Simulation summary

In2Ga2P3As (Pmm2, no. 25), uniaxial strain ε = +1% along [100] / HSE06@PBE / calculated band-gap energy 1.3 eV
Ba2SrTi3O9 (barium strontium titanium oxide) (P4/mmm, no. 123), uniaxial strain ε = -1% along [001] / HSE06 / calculated band-gap energy 3.1 eV
InGa5As6 (R3) / PBEsol+D3 / calculated band-gap energy 0.3 eV
Sr2CaTi3O9 (Cmmm), +2% uniaxial strain along [010], other dimensions held / PBE / calculated band-gap energy 1.8 eV
β-magnesium silicide / HSE06 / calculated band-gap energy 0.6 eV [experimental value: band gap = 0.77 eV (extrapolated to 0 K)]
germanium nitride (Fd-3m, no. 227), at the lattice parameters of Si3N4 / HSE06@PBE / calculated band-gap energy 4.1 eV
Mo2SeS3, sheet / HSE06@PBE / calculated band-gap energy 2.2 eV
lithium metathioborate (R3m, no. 160), at a pressure of 2 GPa / PBE0@PBE / calculated band-gap energy 2.6 eV
monoclinic indium monoselenide (C2/m, no. 12) / HSE06@PBE / calculated band-gap energy 1.5 eV [experimental value: InSe (phase not stated): band gap = 1.2 eV]
HfZr3O8 (hafnium zirconium oxide) (P-42m, no. 111), +2% biaxial strain parallel to (001), zero out-of-plane strain / PBEsol / calculated band-gap energy 3.7 eV
InGaP2 (indium gallium phosphide) (P3m1, no. 156), +4.5% biaxial strain parallel to (0001), zero out-of-plane strain / HSE06@PBE / calculated band-gap energy 0.9 eV [experimental value: unstrained InGaP2 (alloy, F-43m): band gap = 1.9 eV (295 K)]
BiSbTe3, 2D sheet, +3% in-plane biaxial strain / HSE06@PBE / calculated band-gap energy 0.9 eV
cadmium metasilicate (C2/m, no. 12) / PBEsol / calculated band-gap energy 1.6 eV [experimental value: CdSiO3 (P21/c): band gap = 5.1 eV (powder, 10 K, synchrotron UV-VUV luminescence excitation edge)]
SnSi7C8 (P3m1, no. 156) / GFN1-xTB (tight binding) / calculated band-gap energy 2.0 eV
Li3AlAs2Mo2O14 (P-1, no. 2) / PBE / calculated band-gap energy 2.8 eV
InGa3Te4 (P3m1) / PBE0@PBE / calculated band-gap energy 1.3 eV